Calculated properties

Crystal & Space group & System & lab value & Method & Remark & Result \\
\hline
ZrSn$_{3}$O$_{8}$ & I$\bar{4}$2m & - & - & rigid-ion Morse (force field) & doubtful: the cell and its end members may not have kept one structure & SnO$_{2}$–ZrO$_{2}$ mixing energy (P42/nmc endmembers as reference) 21.01 meV per atom \\
GaP & R$\bar{3}$m & (0001) facet, film 6.4 angstroms in thickness & GaP (F-43m): ionisation energy = 6.01 eV & r2SCAN & - & VBM depth below vacuum 5.04 eV \\
GaSn & P63/mmc & - & - & PBE & - & DOS within ~0.2 eV of E$_{F}$ 0.482 states/eV per atom; mean magnitude of the group velocity on the Fermi surface 11.03 10⁵ m/s \\
AgCoO$_{2}$ & R$\bar{3}$m & neutral vacant Ag site, relative to the pure elements, supercell of 28 atoms & - & PBEsol & - & E$_{form}$ 0.55 eV \\
HgZnS2 & P3m1 & (11-20) surface, 3.9 Å film & - & HSE06@PBE & - & computed band gap 3.24 eV \\
ordered Cs$_{0.25}$Rb$_{0.75}$ & Fm$\bar{3}$m & - & - & PBEsol & - & DOS within ~0.2 eV of E$_{F}$ 0.957 states/eV per atom; mean magnitude of the group velocity on the Fermi surface 5.390 10⁵ m/s \\
Pt$_{3}$CuAl$_{4}$ & R3 & Si at the Al position (next to 1 Cu and 6 Pt), sublattice concentration 1/16 & - & PBE & doubtful: it includes the strain energy of another functional's geometry & ΔE$_{sub}$ 1.26 eV \\
LiLaVO$_{4}$ & P4/nmm & - & - & r2SCAN & - & magnetic moment 0.14 μB per atom \\
InGa2AlP4 & Amm2 & - & - & PBEsol & - & CBM effective mass 0.24 mₑ \\
ordered AlSb$_{0.25}$As$_{0.75}$ & P$\bar{4}$3m & - & - & rSCAN & - & volume per atom 24.4 Å3/atom \\
WSe$_{2}$ & - & neutral vacant W site in a sheet, 36-atom host supercell & - & HSE06 & doubtful: the step to a band edge, which was taken from another method's bands, may not hold here & VBM depth below vacuum 5.30 eV \\
La$_{3}$Al$_{11}$ & C2/m & neutral vacant Al site (10-fold site), 28-site supercell, μ_Al at the Al-rich limit & - & MACE-MPA-0 (machine-learned potential) & - & E$_{form}$ 1.01 eV \\
ordered Zn$_{2}$Sn$_{0.5}$Si$_{0.5}$O$_{4}$ & I$\bar{4}$ & neutral native O interstitial, relative to the pure elements, supercell of 28 atoms & - & r2SCAN & doubtful: it includes the strain energy of another functional's geometry & E$_{form}$ 1.77 eV \\
RbC$_{8}$ & P6/mmm & (10$\bar{1}$0) facet, film 8.5 angstroms in thickness & - & LDA & - & mean nearest-neighbour distance 1.580 Å; slab thickness between the outermost nuclei 9.130 Å; shortest interatomic contact 1.414 Å \\
SnSb2Te4 & R-3m & sheet, 2 layers & - & LDA & - & E$_{vac}$ − E$_{CBM}$ 4.59 eV \\
Cs2SnI6 & Fm-3m & (111) surface, 13.9 Å film & - & HSE06@PBE & - & computed direct band gap 1.208 eV \\
HfNbGe$_{2}$O$_{8}$ & P422 & - & - & PBEsol & - & volume per atom 10.0 Å3/atom \\
ordered Zn$_{0.5}$Hg$_{0.5}$S$_{0.5}$Te$_{0.5}$ & P3m1 & neutral vacant Te site, relative to the pure elements, supercell of 36 atoms & - & PBEsol & doubtful: it includes the strain energy of another functional's geometry & E$_{form}$ 2.05 eV \\
beta-FeB & Pnma & (001) facet, film 8.0 angstroms in thickness & FeB (Pnma): work function = 3.6 eV & LDA & - & vacuum work function 5.07 eV \\
ZrNBr & - & two-dimensional crystal & - & WC & - & VBM depth below vacuum 6.34 eV \\
BiSbSeTe$_{2}$ & C2/m & two-dimensional crystal, N = 2 layers & - & PBEsol & - & VBM depth below vacuum 4.93 eV \\
rhombohedral LaGaO$_{3}$ & R$\bar{3}$c & - & volume = 11.91 Å³/atom (diffraction) & MACE-MPA-0 (machine-learned potential) & - & volume per atom 12.1 Å3/atom \\
GeSiO4 & Pc & - & - & PBEsol & - & shortest interatomic contact 1.624 Å \\
ordered Al$_{0.5}$Ga$_{0.5}$H$_{3}$ & Imma & - & - & PBEsol & - & volume per atom 11.8 Å3/atom \\
MoSeTe & P2$_{1}$/m & two-dimensional crystal, N = 3 layers & - & PBE+D3(BJ) & - & mean nearest-neighbour distance 2.604 Å; out-of-plane distance between the outermost atoms 16.83 Å; average interlayer distance d 6.552 Å \\
Al3InO6 & Pc & - & - & MACE-MPA-0+D3(BJ) (machine-learned potential) & - & volume per atom 9.2 Å3/atom \\
monteponite (CdO) & - & (110) facet, film 5.0 angstroms in thickness & - & r2SCAN+rVV10 & - & DOS within ~0.2 eV of E$_{F}$ 0.274 states/eV per atom \\
ordered Sn$_{0.5}$Si$_{0.5}$SSe & C2 & neutral vacant S site, +3% biaxial strain in the (001) plane ({110} in the parent tetragonal cell), 30-atom supercell & - & MS2 & - & computed widest DOS gap near the Fermi level E$_{F}$ 1.997 eV; computed occupied-unoccupied gap 1.997 eV \\
ordered Ga$_{0.5}$Al$_{0.5}$As$_{0.5}$P$_{0.5}$ & I2$_{1}$2$_{1}$2$_{1}$ & - & - & PBEsol & - & volume per atom 21.5 Å3/atom \\
B2 AlCo & - & - & - & PBE+rVV10L & - & direction-averaged ω$_{p}$ 4.019 eV; ρ × λ (directional average) 17.01 10⁻¹⁶ Ω m² \\
TaMoCo$_{6}$ & P4/mmm & W at the Ta position, sublattice concentration 1/4 & - & PBEsol & - & ΔE$_{sub}$ 0.73 eV \\
Lu$_{2}$Zn$_{17}$ & R$\bar{3}$m & Cd at the Zn position (10-fold site), sublattice concentration 1/34 & - & PBEsol & - & lattice parameter along the a axis 8.785 Å; c lattice constant 12.94 Å; mean distance between the dopant and its 10 nearest neighbours 2.655 Å; change in cell volume per atom 1.564 % \\